DFT results

Mn1 O6 Sn1 Sr2 (I4/m), under biaxial strain of +2.4% in the (001) plane, other dimensions fixed / GGA-PBEsol / computed band gap 0.57 eV
P4 Sr1 (P2₁/c) / PET-OMAD-S (machine-learned potential) / bulk modulus 43 GPa
Ru1 Ti1 (Pnma) / HSE / volume 14.7 Å³ per atom; vs experiment: Ru1 Ti1 (Pm-3m): volume = 14.47 Å³/atom (diffraction)
Ga4PAs2Sb (I-4), -3% uniaxial strain along [110] / HSE / computed band gap 1.04 eV
Mo3 Ta1 Ti2 (P4mm) / EAM (force field) / bulk modulus 189 GPa
C1 Si7 (Amm2) / MACE-MPA-0 (machine-learned potential) / volume 17.7 Å³ per atom
Cd3 S1 Te2 (Imm2) / PET-OMAD-S (machine-learned potential) (remark: without LO-TO splitting) / highest zone-center phonon 265 cm⁻¹
Rh4 Ta3 Ti1 (I4/mmm) / HSE12s / lowest optical phonon at the zone centre (negative if imaginary) 71.82 cm⁻¹
MgCdZn2S4 (P3m1) / GGA-PBEsol / static dielectric constant 8.7
Ag2 Mg1 Sn1 Te4 (I4̄), +2.4% axial strain along [100] at fixed cross-section / GGA-PBEsol (remark: doubtful: the gap is so narrow that the bands may be crossed or inverted) / computed smallest direct gap 0.139 eV
Al3 Ru4 W1 (I4/mmm), -2.25% [100] uniaxial strain / rev-vdW-DF2 / density of states within about 0.2 eV of the Fermi level 0.322 states/eV per atom
Bi1 K3 O9 Ta2 (P3̄m1) / BLYP / computed band gap 1.31 eV
Cu1 Ni2 Sn1 (I4/mmm) / DFT-LDA / lowest optical phonon at the zone centre (negative if imaginary) 149.4 cm⁻¹
Cu1 Mg1 Na1 Se2 (P2/c) / DFT-LDA (remark: doubtful: it includes the strain energy of another functional's geometry) / formation energy -0.75 eV per atom
indium tantalate (InTaO₄) (Cmmm), shear strain of +3% between the [010] and [100] directions / BLYP / computed smallest direct gap 2.181 eV
zinc-blende indium(III) phosphide, shear strain of +3.6% between the [110] and [001] directions / HSE / computed band gap 1.25 eV; vs experiment: unstrained InP (cubic (-43m), F-43m): band gap = 1.35 eV
Cs1 Mn1 O4 Rb2 (I4̄), lattice fixed to that of CsRb₂ReO₄ / r²SCAN / lowest optical phonon at the zone centre (negative if imaginary) -109.1 cm⁻¹
NaLuTe2 (R-3m) / r²SCAN / volume 30.7 Å³ per atom
Al1 In1 S5 Te1 (P1) / GGA-PBEsol / bulk modulus 23 GPa
magnesium cyanamide (MgCN₂) (R3̄m) / AM05 / volume 11.1 Å³ per atom
As4 Au4 Ge1 Sn3 (P1) / HSE (remark: doubtful) / electron effective mass 0.14 electron masses
Ga4 Hf3 Mo2 Ti3 (C2/m) / GGA-PBEsol / longitudinal speed of sound in a polycrystal 4.954 km/s / transverse speed of sound in a polycrystal 2.656 km/s / elastic Debye temperature 346.5 K
3R-silver gallium oxide, +1% [112̄0] uniaxial strain / GW (G0W0 from HSE06) / computed band gap 2.41 eV; vs experiment: unstrained AgGaO2 (3-layer polytype, R-3m): band gap = 2.5 eV (powder, diffuse reflectance)
As1 Ga1 In1 N1 (Pmn2₁), under biaxial strain of -3% in the (001) plane, other dimensions fixed / PET-OMat-S (machine-learned potential) / lowest optical phonon at the zone centre (negative if imaginary) 63.17 cm⁻¹